| Formula | Space group | Case | Method | Remark | Theoretical bandgap energy [eV] | lab value |
|---|---|---|---|---|---|---|
| α-quartz germanium(IV) oxide | P3121 | - | HSE06@PBE | - | 5.03 | band gap = 6.6 eV (hexagonal, quartz type) |
| Si2GeO6 | C2 | - | GW (G0W0@PBEsol) | - | 7.65 | - |
| thallium arsenic selenide | R3m | - | DFT-PBE | - | 0.73 | band gap = 1.3 eV |
| GaAl2AsSb2 | P3m1 | (11-20) surface, 8.6 Å film | LAK | - | 1.21 | - |
| CrCo (110) | P4/mmm | d_slab = 3.5 Å | DFT-PBE | doubtful | 0.00 | - |
| ordered Sc0.5Al0.5N (10-10) | R-3m | d_slab = 5.3 Å | RPBE | - | 0.48 | - |
| ordered Mg0.5Zn0.5Te (11-20) | P3m1 | d_slab = 6.6 Å | HSE06@PBE | - | 2.98 | - |
| 2H-Si0.5Ge0.5 | - | - | DFT-r2SCAN | - | 0.66 | Si0.5Ge0.5 (alloy, amorphous): optical gap = 1.43 eV (film, hydrogenated a-Si,Ge:H, about 50 at.% Ge, magnetron sputtered, Tauc plot) |
| WSSe | P3m1 | nanosheet, 1 layer thick | HSE06@PBE | - | 2.36 | WSSe (P3m1): optical gap = 1.89 eV (film, 1 layer, 4 K, reflectance contrast and photoluminescence) |
| γ-copper monoiodide (110) | - | d_slab = 19.0 Å | HSEsol | - | 2.73 | bulk CuI (sphalerite, F-43m): band gap = 3.06 eV (298 K) |
| HfGe3Si4O16 | P1 | - | PBE0 | - | 7.08 | - |
| TiSiN2O (010) | Cc | d_slab = 8.7 Å | TPSS | - | 1.83 | - |
| ordered Sn0.375Si0.125Ge0.5 | Fmm2 | - | DFT (LDA) | - | 0.00 | - |
| lithium bismuthate | R-3 | - | r2SCAN+D4 | - | 1.75 | LiBiO3 (Pccn): optical gap = 1.8 eV (diffuse reflectance) |
| Cd2MgZn3O6 | P1 | - | DFT-r2SCAN | - | 0.96 | - |
| HfSSe | P3m1 | - | DFT-HSE06 | - | 1.24 | - |